{"formula": "tetragonal ordered KNaS0.5Se0.5", "sg": "P4mm, tetragonal", "xc": "DFT-PBEsol", "V/N [Å3/atom]": 26.8}
{"formula": "orthorhombic ordered Sc0.5In0.25Al0.25N", "sg": "Cmmm, orthorhombic", "xc": "DFT (LDA)", "remark": "doubtful", "static dielectric constant": 46.2}
{"formula": "rhombohedral Sc2AsTe", "sg": "R-3m, rhombohedral", "xc": "LDA (VWN)", "theoretical electronic band gap [eV]": 0.00}
{"formula": "hexagonal VSe", "sg": "P-6m2, hexagonal", "case": "in the unit cell of TiSe", "xc": "BEEF-vdW", "N(E) within ~0.2 eV of E_F [states/eV per atom]": 1.137, "average band velocity magnitude at E_F [10⁵ m/s]": 2.446}
{"formula": "AgMn2TlTe4", "sg": "I-42m", "xc": "MS0", "orientationally averaged effective hole mass (harmonic average) [m_e]": 0.389, "largest single-site spin moment (m_max) [Bohr magnetons]": 4.321}
{"formula": "tetragonal Cu2CdSiSe4", "sg": "I-42m, tetragonal", "xc": "DFT-PBEsol", "formation energy per atom [eV/atom]": -0.36}
{"formula": "orthorhombic ordered In0.25Ga0.75Sb", "sg": "Pmm2, orthorhombic", "xc": "DFT-HSE06", "conduction-band effective mass [m_e]": 0.03}
{"formula": "trigonal NaKCsAs", "sg": "P-3m1, trigonal", "xc": "MACE-MPA-0 (machine-learned potential)", "formation energy per atom [eV/atom]": -0.36}
{"formula": "rhombohedral FeMn3Hf2", "sg": "R-3m, rhombohedral", "case": "uniaxial [0001] strain of +1%", "xc": "DFT-PBEsol", "lowest q = 0 optical phonon frequency ν_opt (minus sign if imaginary) [1/cm]": 139.6}
{"formula": "trigonal Al2CF2", "sg": "P-3m1, trigonal", "xc": "PET-MAD-S 1.6 (machine-learned potential)", "remark": "doubtful: the cell is unstable against strain in DFT", "Hill-averaged shear modulus G_H [GPa]": 29.60, "E_VRH [GPa]": 77.71, "c11 [GPa]": 272.1, "c12 [GPa]": 146.0, "c13 [GPa]": 8.50, "c33 [GPa]": 41.73}
{"formula": "monoclinic InB3Sb2As2", "sg": "Cm, monoclinic", "xc": "DFT-r2SCAN", "remark": "doubtful: differences from other cells or methods may come from unequal k-meshes, smearings or other settings", "lowest q = 0 optical phonon frequency ν_opt (minus sign if imaginary) [1/cm]": 55.53}
{"formula": "tetragonal V3Nb3C5N", "sg": "P4/mmm, tetragonal", "xc": "MACE-MPA-0 (machine-learned potential)", "bulk modulus [GPa]": 287}
{"formula": "orthorhombic NiMgO2", "sg": "Pmmm, orthorhombic", "xc": "PET-OMat-S (machine-learned potential)", "bulk modulus [GPa]": 160}
{"formula": "trigonal NiRbSbF6", "sg": "P3, trigonal", "xc": "DFT-PBEsol", "remark": "without LO-TO splitting", "highest phonon wavenumber at q = 0 (without LO–TO splitting) [1/cm]": 452}
{"formula": "trigonal Sn2AlPd9", "sg": "P-3m1, trigonal", "xc": "DFT (LDA)", "remark": "doubtful: it includes the strain energy of another functional's geometry", "formation energy per atom [eV/atom]": -0.54}
{"formula": "monoclinic NbInO4", "xc": "DFT-PBEsol", "V/N [Å3/atom]": 12.1, "measured": "volume 11.96 Å³/atom (diffraction)"}
{"formula": "CuO", "sg": "P42/mmc", "case": "-1.6% uniaxial strain along [100]", "xc": "DFT (LDA)", "lowest q = 0 optical phonon frequency ν_opt (minus sign if imaginary) [1/cm]": 178.5}
{"formula": "Hf10PbSi", "sg": "C2/m", "xc": "DFT-r2SCAN", "N(E) within ~0.4 eV of E_F [states/eV per atom]": 0.855}
{"formula": "tetragonal ordered Rb0.5Na0.5TlSi", "sg": "P4mm, tetragonal", "xc": "PET-OMat-S (machine-learned potential)", "bulk modulus [GPa]": 16}
{"formula": "tetragonal B2PAs", "sg": "P-4m2, tetragonal", "case": "under 16 GPa pressure", "xc": "DD-RSH-CAM", "theoretical direct band gap [eV]": 1.894}
{"formula": "tetragonal ordered Sn0.25Si0.25Ge0.5", "sg": "P-4m2, tetragonal", "case": "under 2 GPa pressure", "xc": "MACE-MPA-0 (machine-learned potential)", "V/N [Å3/atom]": 24.2}
{"formula": "monoclinic PbSn2Ba6Ge3", "sg": "C2, monoclinic", "xc": "HISS", "V/N [Å3/atom]": 36.6}
{"formula": "trigonal Ti2TaSiC4", "sg": "P3m1, trigonal", "case": "under 4.5 GPa pressure", "xc": "TPSS", "N(E) within ~0.2 eV of E_F [states/eV per atom]": 0.459}
{"formula": "GdTaO4", "sg": "P2/c", "case": "+1.5% shear strain between [010] and [100]", "xc": "DFT-HSE06", "remark": "without LO-TO splitting", "highest phonon wavenumber at q = 0 (without LO–TO splitting) [1/cm]": 820}